First-principles data

According to vdW-DF, CsRbS (space group R-3m) (remark: doubtful) has a hole mass (harmonic mean over directions) of 2.901 m_e. According to r2SCAN, Ti3C (titanium carbide) (space group Immm) has a density of states within about 0.2 eV of the Fermi level of 0.876 states/eV per atom and a mean Fermi velocity of 2.532 10⁵ m/s. According to r2SCAN, Sc2AuGa3 intermetallic (space group P3m1) has a formation energy of -0.75 eV/atom. According to r2SCAN-L, CsRb3S2 (cesium rubidium sulfide) (space group P-4m2) has a formation energy of -1.17 eV/atom. At the PBEsol level, SrYAg2 intermetallic (space group P4/mmm) shows a resistivity at 300 K of 20.2 μΩ cm. At the PBEsol level, Ta2AgPdAl2 (space group C2/m) (on the lattice of Ta2CuPdAl2) (remark: without LO-TO splitting) shows a highest zone-center phonon of 520 cm-1. At the SCAN level, W4SeS3Te4 (space group Cm) (remark: doubtful: it includes the strain energy of another functional's geometry) shows an energy of mixing from WSeTe and WSTe in the Pm structure of 1.981 meV/atom. According to SevenNet-l3i5 (machine-learned potential), SrRhF6 (strontium rhodium fluoride) (space group R-3) has a shear modulus (Hill average) of 11.20 GPa, a Young's modulus (Hill average) of 26.83 GPa, an elastic constant C11 of 24.68 GPa, an elastic constant C12 of 0.73 GPa, an elastic constant C13 of 14.60 GPa and an elastic constant C33 of 43.61 GPa. At the HSE06 level, CaCs2H2F2 (space group I4/mmm) (at 4 GPa) shows a volume of 20.2 Å³/atom. At the PBEsol level, CsIO3 (space group Pmn21) (remark: doubtful) shows a mean distance to the nearest neighbour of 2.097 Å. According to HSE06, CaZn3Se4 (calcium zinc selenide) (space group R3m) has a calculated smallest direct gap of 2.285 eV. At the SevenNet-l3i5 (machine-learned potential) level, CaZn7O8 (space group P3m1) shows a formation energy of -1.60 eV/atom. According to MS-PBEl, Sr2Ca2SbBiO (space group I4mm) (uniaxially strained by +2% along [001], zero transverse strain) has a calculated band gap of 1.10 eV. At the PBEsol level, BaZnSi (barium zinc silicide) (space group P63/mmc) shows a volume of 25.8 Å³/atom. Experimentally, BaZnSi (P63/mmc) has a volume of 26.90 Å³/atom (diffraction). At the r2SCAN level, chalcopyrite cadmium silicon diphosphide (+2% (100) biaxial strain, out-of-plane dimension fixed) shows a static dielectric constant of 12.6. At the PBEsol level, In3AsS3 (space group Cm) shows a shear modulus (Hill average) of 12.87 GPa, a Young's modulus (Hill average) of 33.20 GPa, a Poisson's ratio (Hill average) of 0.289, a longitudinal speed of sound in a polycrystal of 3.125 km/s and a transverse speed of sound in a polycrystal of 1.702 km/s.